Calculated properties

Gd1 K1 Te2 in R-3m, rhombohedral, +1.6% uniaxial strain along [0001], other dimensions held / TASK / net spin moment: 1.8 μ_B/atom
Au1 Hf2 W1 in P4/mmm, tetragonal / TPSS / volume per atom: 19 Å3/atom
Sn3Ge4C in P3m1, -1% uniaxial strain along [0001] / DFT (PBEsol) / volume per atom: 24 Å3/atom
CsRbAuSb in P21/m, on the lattice of CsRbAgSb / DFT (r2SCAN) / softest optical mode frequency at q = 0 (negative if unstable): 31.17 cm^-1
Ga2 Hg1 Se2 in R-3m, rhombohedral / DFT (PBEsol) / softest optical mode frequency at q = 0 (negative if unstable): 13.72 cm^-1
Ga1 P1 Sr1 in P3m1, trigonal / BEEF-vdW / ΘD (elastic): 279.5 K
Ga2 Ni1 Rh1 Sr1 in I-4m2, tetragonal / PET-OMat-S (machine-learned potential) / bulk modulus B: 69 GPa
In3 Mg1 in I4/mmm, tetragonal / DFT (r2SCAN) / volume per atom: 24 Å3/atom
Ir1 Lu1 in P63/mmc, hexagonal / PBEsol+U / volume per atom: 21 Å3/atom [measured: Ir1 Lu1 (Pm-3m): volume = 18.50 Å³/atom (diffraction)]
strontium stannate in Cmcm, orthorhombic / hybrid DFT (HSE06) / calculated band gap: 4.2 eV [measured: SrSnO3 (Pnma): band gap = 4.16 eV]
hexagonal lithium peroxide in P63/mmc, hexagonal / DFT (LDA) / softest optical mode frequency at q = 0 (negative if unstable): 137.5 cm^-1 / average high-frequency dielectric constant: 3.246 / orientationally averaged refractive index in the long-wavelength limit: 1.802 / ne − no: 0.353
In1 O8 P2 Y1 in I-4m2, tetragonal / DFT (r2SCAN) / electron effective mass m*: 0.53 mₑ